Calculated properties

MoPBr, sheet; HSE (remark: doubtful); E_vac − E_CBM: 3.01 eV
3C-SiC (space group F-43m), (110) surface, 9.3 Å film, hydrogen-capped; DFT-LDA; E_vac − E_CBM: 3.31 eV
In3Al3P3Sb2As (space group P31m, no. 157), (10-10)-oriented surface, thickness t = 12.6 Å; DFT-LDA; E_vac − E_CBM: 4.20 eV
arsenious oxide (As2O3) (space group Fdd2, no. 43), sheet, 2 ML; r²SCAN+rVV10; E_vac − E_CBM: 2.06 eV
indium monoantimonide (InSb), (110) film, about 9 Å thick, with arsenic in place of the outermost antimony; PBEsol+D3(BJ); E_vac − E_CBM: 4.10 eV
zinc-blende cadmium(II) telluride, (110)-oriented surface, thickness t = 4.5 Å; GGA-PBEsol; E_vac − E_CBM: 3.32 eV [experimental value: CdTe (cubic, F-43m): electron affinity 4.28 eV]
chalcopyrite CuInSe2 (space group I-42d), (110) surface, 4.2 Å film; AM05; E_vac − E_CBM: 3.85 eV [experimental value: CuInSe2 (chalcopyrite, I-42d): electron affinity 4.26 eV]
BeGePAs (space group R3m, no. 160), (11-20)-oriented surface, thickness t = 9.4 Å; r²SCAN+D3(BJ); E_vac − E_CBM: 5.05 eV
ordered SnS1.5Se0.5 (space group Pmc2_1, no. 26), sheet, 2 ML; HSE03 (remark: doubtful); E_vac − E_CBM: 5.47 eV
Mg3SSe2 (space group I-4m2, no. 119), (100)-oriented surface, thickness t = 8.3 Å; r²SCAN; E_vac − E_CBM: 3.06 eV
Ga2AlSb3 (space group Imm2), (100) surface, 8.8 Å film; HSE06@PBE; E_vac − E_CBM: 3.68 eV
aluminum chloride oxide (AlOCl) (space group Pmmn, no. 59), sheet, 2 ML; PBE+D3(BJ); E_vac − E_CBM: 2.00 eV
2H-WTe2 (space group P63/mmc), sheet, 2 layers; rev-vdW-DF2; E_vac − E_CBM: 3.85 eV
ordered PbS0.6Se0.4 (space group R-3m, no. 166), (11-20)-oriented surface, thickness t = 8.5 Å; DFT-LDA; E_vac − E_CBM: 3.74 eV
bismuth arsenide (BiAs) (space group R3m, no. 160), (11-20)-oriented surface, thickness t = 8.4 Å; GGA-PBEsol; E_vac − E_CBM: 4.42 eV
BiSbSe3 (space group R3m, no. 160), sheet, 2 ML; PBE+D3(BJ) (remark: doubtful); E_vac − E_CBM: 4.98 eV
ordered Mg0.5Zn0.5O (space group R-3m, no. 166), (11-20)-oriented surface, thickness t = 7.6 Å; GGA-PBEsol; E_vac − E_CBM: 3.92 eV
SnSi (space group Pmma), (100) surface, 4.2 Å film, hydrogen-capped; GGA-PBE; E_vac − E_CBM: 3.69 eV
wurtzite cadmium(II) selenide (space group P6_3mc, no. 186), (10-10)-oriented surface, thickness t = 15.2 Å; PBE+D3(BJ); E_vac − E_CBM: 4.62 eV [experimental value: CdSe (hexagonal, P63mc): electron affinity 4.95 eV]
beta-germanium(II) telluride, (100)-oriented surface, thickness t = 18.0 Å; rVV10 (remark: doubtful: the cells may differ in a second way, such as a distortion that only some of them made, so their differences needn't come from the stated change); E_vac − E_CBM: 3.89 eV [experimental value: GeTe (R3m): electron affinity 4.2 eV (2e+20 carriers per cm³, from Al-Al2O3-GeTe junction, tunnelling)]
ZnSiCS, (11-20) film, about 8 Å thick (on the ordered crystal's own axes), with Te for the outermost S; GGA-PBE; E_vac − E_CBM: 3.83 eV
WSSe (space group P3m1, no. 156), sheet, 1 monolayer; GGA-PBE (remark: doubtful); E_vac − E_CBM: 3.94 eV
H-LaBO3 (space group P21/m), (010) surface, 5.1 Å film; HSE06@PBE; E_vac − E_CBM: 1.85 eV
platinous sulfide (PtS), (101) film, about 9 Å thick, with selenium in place of the outermost sulfur; GGA-PBEsol; E_vac − E_CBM: 5.04 eV